Simulation summary

[r2SCAN] Pt2CuS4 in P2/m: shear modulus = 44.2 GPa, tensile modulus = 116 GPa, transverse contraction ratio = 0.31, calculated density = 7.71 g/cm³, inverse volume compressibility = 100 GPa, universal anisotropy = 0.29
[r2SCAN] IrSc2Ge in P2_1/m: shear modulus = 42.8 GPa, tensile modulus = 114 GPa, transverse contraction ratio = 0.33, calculated density = 8.00 g/cm³, inverse volume compressibility = 106 GPa, universal anisotropy = 2.5
[r2SCAN+U] Mn2NdBaO6 in P4/mmm: shear modulus = 106 GPa, tensile modulus = 266 GPa, transverse contraction ratio = 0.25, calculated density = 6.86 g/cm³, inverse volume compressibility = 178 GPa, universal anisotropy = 0.08
[r2SCAN] Ga12CuY4 in Im-3m: shear modulus = 42.5 GPa, tensile modulus = 108 GPa, transverse contraction ratio = 0.28, calculated density = 6.62 g/cm³, inverse volume compressibility = 80.5 GPa, universal anisotropy = 0.14
[r2SCAN] Al3Cu2CoZrHf2 in Amm2: shear modulus = 76.1 GPa, tensile modulus = 194 GPa, transverse contraction ratio = 0.28, calculated density = 8.28 g/cm³, inverse volume compressibility = 144 GPa, universal anisotropy = 0.69
[r2SCAN+rVV10] Bi2S3 (bismuth(III) sulfide) in C2/m: shear modulus = 20.4 GPa, tensile modulus = 54.1 GPa, transverse contraction ratio = 0.33, calculated density = 6.55 g/cm³, inverse volume compressibility = 52.4 GPa, universal anisotropy = 0.77; vs expt.: Bi2S3 (Pnma): Young's modulus 41.5 GPa, bulk modulus 36.6 GPa (pressure-volume equation of state); Bi2S3 (bismuthinite, Pnma): density 6.78 g/cm³
[r2SCAN+rVV10] Ba8Rh3Pd in R-3m: shear modulus = 6.6 GPa, tensile modulus = 16.8 GPa, transverse contraction ratio = 0.28, calculated density = 5.04 g/cm³, inverse volume compressibility = 10.2 GPa, universal anisotropy = 2.0
[r2SCAN] ZnCa2Ge in P2_1/m: shear modulus = 32.6 GPa, tensile modulus = 78.4 GPa, transverse contraction ratio = 0.20, calculated density = 3.63 g/cm³, inverse volume compressibility = 42.8 GPa, universal anisotropy = 0.51